{"compound": "Sn3TeSSe4", "space_group": "Cm", "method": "vdW-DF-cx", "atomic volume [A^3/atom]": 27}
{"compound": "AgCdIrSn", "space_group": "P2₁, no. 4", "system": "-1.6% biaxial strain in the (100) plane", "method": "PET-OMAD-S (machine-learned potential)", "atomic volume [A^3/atom]": 18}
{"compound": "FeB-type hafnium monosilicide", "space_group": "Pnma, no. 62", "system": "+1% biaxial strain in the (001) plane", "method": "PBEsol", "atomic volume [A^3/atom]": 17, "experiment": "unstrained HfSi (Pnma): volume 16.97 Å³/atom (diffraction)"}
{"compound": "Ti2Ni2GeSi3", "space_group": "Pm", "system": "+1% biaxial strain in the (001) plane", "method": "PBE", "atomic volume [A^3/atom]": 14}
{"compound": "C₂NbTa", "space_group": "R3̄m, no. 166", "method": "PBEsol", "atomic volume [A^3/atom]": 11}
{"compound": "bulk Janus 3R-MoSSe", "method": "PBE+D3(BJ)", "atomic volume [A^3/atom]": 18}
{"compound": "Y4Bi3Sb", "space_group": "Pm-3m", "method": "PBE", "atomic volume [A^3/atom]": 31}
{"compound": "Ca₂MoNiO₆", "space_group": "Fm3̄m, no. 225", "method": "PBE+U", "atomic volume [A^3/atom]": 12}